crystal & space group & system & functional & remark & result & experiment \\
\hline
In$_{3}$GaAl$_{2}$N$_{6}$ & P3m1 & In-site Zn (site 3 of 3), 1/9 substitution & DFT-r2SCAN & - & lattice parameter a 3.304 Å; length of lattice vector c 16.33 Å; average distance from the dopant site to its 4 nearest neighbors 2.018 Å; volume change per atom -2.094 % & - \\
rock-salt GeS & - & - & DFT-PBE & - & lattice parameter a 5.437 Å; D$_{calc}$ 4.326 g cm⁻³; average distance from each atom to its closest neighbor 2.719 Å; average distance between S and its 6 nearest neighbours 2.719 Å & GeS (amorphous): density 3.31 g/cm³ (red-brown form, specific gravity) \\
Bi2Sb2SeTe5 & - & I substituting for Te (next to 1 Bi and 2 Sb) in a sheet, 20% I & DFT-PBE & - & lattice parameter a 4.570 Å; b lattice parameter 7.470 Å; vertical distance between the top and bottom atoms 7.354 Å; average distance from the dopant site to its 3 nearest neighbors 3.254 Å; relative change in area per atom 5.274 % & - \\
Zn$_{6}$SSe$_{5}$ & P3m1 & - & DFT-PBEsol & - & lattice parameter a 3.945 Å; length of lattice vector c 19.44 Å & - \\
SnGePI & Pmn2$_{1}$ & - & rev-vdW-DF2 & - & lattice parameter a 3.960 Å; b lattice parameter 12.16 Å; length of lattice vector c 4.606 Å; D$_{calc}$ 5.230 g cm⁻³; average distance from each atom to its closest neighbor 2.649 Å; mean interlayer d-spacing 12.16 Å & - \\
HfGeO$_{4}$ & Cmmm & Ge-site Ga, -0.8% biaxial strain in the (010) plane (indexed on the ordered cell), 1 in 4 & DFT-PBEsol & - & lattice parameter a 6.447 Å; b lattice parameter 6.650 Å; length of lattice vector c 3.019 Å; average distance from the dopant site to its 6 nearest neighbors 1.994 Å; volume change per atom 0.260 % & - \\
RuFe & Pm$\bar{3}$m & - & DFT-PBE & - & lattice parameter a 2.960 Å; D$_{calc}$ 10.04 g cm⁻³; average distance from each atom to its closest neighbor 2.564 Å; shortest interatomic distance d$_{min}$ 2.564 Å & - \\
TaNbN$_{2}$ & Pmm2 & N-site C (next to 4 Nb and 2 Ta), 25% C doping & DFT-PBEsol & - & lattice parameter a 2.855 Å; b lattice parameter 2.952 Å; length of lattice vector c 5.120 Å; average distance from the dopant site to its 6 nearest neighbors 2.220 Å; volume change per atom 1.253 % & - \\
ZrTiN$_{2}$ & R$\bar{3}$m & - & DFT-PBE & - & lattice parameter a 3.139 Å; length of lattice vector c 15.29 Å; D$_{calc}$ 6.382 g cm⁻³; average distance from each atom to its closest neighbor 2.192 Å; shortest interatomic distance d$_{min}$ 2.169 Å & - \\
SnZrGe$_{2}$Si$_{2}$N$_{8}$ & Pm & Ge-site Sb (site 1 of 2), 1/6 substitution & DFT-PBE & - & lattice parameter a 8.349 Å; b lattice parameter 3.182 Å; length of lattice vector c 8.357 Å; average distance from the dopant site to its 4 nearest neighbors 2.096 Å; volume change per atom 1.783 % & - \\
YTi$_{2}$Si$_{2}$ & P$\bar{3}$m1 & - & DFT-PBEsol & - & lattice parameter a 4.065 Å; length of lattice vector c 7.068 Å; D$_{calc}$ 3.954 g cm⁻³; average distance from each atom to its closest neighbor 2.605 Å; average distance between Ti and its 7 nearest neighbours 2.713 Å & - \\
Hf$_{5}$Nb$_{3}$C$_{8}$ & P4/mmm & - & DFT-PBEsol & - & lattice parameter a 3.214 Å; length of lattice vector c 18.18 Å & - \\
HfSiC$_{2}$ & R3m & C-site P (next to 3 Hf and 1 Si), with 7.14% phosphorus and +2.25% equibiaxial strain parallel to (0001) in the ordered crystal's frame & DFT-PBE & - & lattice parameter a 3.384 Å; length of lattice vector c 16.99 Å; average distance from the dopant site to its 4 nearest neighbors 2.390 Å; volume change per atom 2.392 % & - \\
CdTe & - & Cd-site Mn, 1/16 substitution & DFT-PBEsol & - & lattice parameter a 6.478 Å; average distance from the dopant site to its 4 nearest neighbors 2.688 Å; volume change per atom -0.881 % & - \\
Ba2ZrPbO6 & Fm-3m & - & DFT-PBEsol & - & lattice parameter a 8.466 Å; D$_{calc}$ 7.325 g cm⁻³; average distance from each atom to its closest neighbor 2.267 Å; average distance between Ba and its 12 nearest neighbours 2.993 Å & - \\
MgCdSSe & Pmm2 & - & DFT-PBEsol & - & lattice parameter a 4.163 Å; b lattice parameter 4.170 Å; length of lattice vector c 5.826 Å; D$_{calc}$ 4.068 g cm⁻³; average distance from each atom to its closest neighbor 2.505 Å; average distance between Se and its 4 nearest neighbours 2.587 Å & - \\
CdSnO$_{3}$ & R32 & - & DFT-PBEsol & - & lattice parameter a 5.560 Å; length of lattice vector c 14.37 Å & - \\
ScInGa$_{2}$O$_{6}$ & P$\bar{3}$m1 & - & DFT-PBEsol & - & lattice parameter a 3.308 Å; length of lattice vector c 11.86 Å & - \\
Hf$_{3}$ZrO$_{8}$ & Amm2 & - & DFT-r2SCAN & - & lattice parameter a 3.583 Å; b lattice parameter 7.165 Å; length of lattice vector c 10.42 Å & - \\
A15 V$_{3}$Ga & - & - & DFT-PBE & - & lattice parameter a 4.786 Å & a = 4.818 Å \\
2H-WS$_{2}$ & - & W-site Cr, 12.5% Cr doping & rev-vdW-DF2 & doubtful & lattice parameter a 3.157 Å; length of lattice vector c 12.35 Å; average distance from the dopant site to its 6 nearest neighbors 2.337 Å; volume change per atom -1.195 % & - \\
HfTiSO & P3m1 & - & DFT-PBEsol & - & lattice parameter a 3.090 Å; length of lattice vector c 6.279 Å & - \\
CdZnTe$_{2}$ & - & slab model of the (11$\bar{2}$0) surface, ~9 Å thick ({110} of the parent cubic lattice) & DFT-PBEsol & - & lattice parameter a 7.677 Å; b lattice parameter 7.727 Å; average distance from each atom to its closest neighbor 2.647 Å; vertical distance between the top and bottom atoms 7.472 Å & - \\
beta-Si$_{3}$N$_{4}$ & - & N-site O (site 1 of 2), 1/16 substitution & DFT-PBE & - & lattice parameter a 7.666 Å; length of lattice vector c 2.953 Å; average distance from the dopant site to its 3 nearest neighbors 1.824 Å; volume change per atom 1.093 % & - \\